In the lab, CdSiAs2 (I-42d) shows a band gap of 1.55 eV. With DD-r2SCANH with spin-orbit coupling, we obtain for chalcopyrite cadmium silicon arsenide a computed bandgap of 1.4 eV. Calculations on a (01-13)-oriented strontium oxide surface in P-3m1 with DFT-r2SCAN (remark: on (01−13), C next to Sr, H to O and Sr) yield a dissociative adsorption barrier of gas-phase CH<sub>4</sub> (r2SCAN) of 0.09 eV, a CH<sub>4</sub> dissociation barrier relative to the adsorbed molecule at the r2SCAN level of 0.33 eV and an E<sub>TS</sub>(CH<sub>4</sub> dissociation, r²SCAN) of 0.09 eV. With DFT-r2SCAN, we obtain for Zr4BN in Cmmm a shear modulus G of 76 GPa and a modulus of elasticity of 196 GPa. With r2SCANh, we obtain for Cl5 H2 K3 Mn2 in Immm a computed direct gap E<sub>g</sub>^dir of 4.20 eV, a density of 2.58 g cm⁻³ and an E<sub>hull</sub> (compound itself excluded from the hull) of 37 meV per atom. Calculations on Ba1 K1 O6 Sn1 Ta1 in F-43m with a calculation of effective masses (r2SCAN on HSE06's structure, without spin-orbit coupling) yield an electron density-of-states effective mass of 0.82 mₑ, a hole density-of-states effective mass of 7.26 mₑ, an average effective mass of holes of 2.07 mₑ, a minimum energy separation to the next conduction band for states near the CBM of 0.38 eV, a m*<sub>e</sub> along the lightest axis of 0.40 mₑ and an electron effective mass in the heaviest direction of 0.40 mₑ. Calculations on Ru8 Sc1 Si7 in Pm-3m with revTPSS yield a ΔE<sub>f</sub> of -0.8 eV per atom. With DFT-r2SCAN, we obtain for Mg2 O4 Pb1 in Pnma a density of 6.39 g cm⁻³, an E<sub>hull</sub> (compound itself excluded from the hull) of 128 meV per atom and a cohesive energy of 4.52 eV per atom. Calculations on Li1 Na1 Si16 Y14 in Pmm2 with DFT-r2SCAN yield a net magnetization of 0.0 Bohr magnetons per atom. Calculations on a (111)-oriented L12 titanium trialuminide surface in Pm-3m with the study of adsorption in HSE06+D4 (starting from r2SCAN's structures) yield an adsorption energy ΔE_H calculated with HSE06+D4 of -0.29 eV, an adsorption energy ΔE_N calculated with HSE06+D4 of -1.28 eV and an E<sub>ads</sub>(H) − E<sub>ads</sub>(N) (HSE06+D4) of 0.99 eV. Calculations on aluminum nitride with the study of doping limits (r2SCAN, against HSE06's band edges) yield a depth of the n-type pinning level below the bottom of the conduction band of -0.21 eV and an E<sub>pin</sub>(p-type) − E<sub>VBM</sub> of 0.23 eV. With r2SCAN+U, we obtain for Cu1 Mg4 O5 in C2/m a shear modulus G of 114 GPa and a modulus of elasticity of 276 GPa. Calculations on Br5 Rh1 Sn1 in P2<sub>1</sub> with DFT-r2SCAN yield a volume per atom of 35 Å³/atom.